Calculated properties

HSE06+D3 run on Cs2MgGe3Se8 (P2_12_12_1, orthorhombic) finished: volume = 29.3 Å³ per atom [expt.: volume 30.95 Å³/atom (293 K, diffraction)]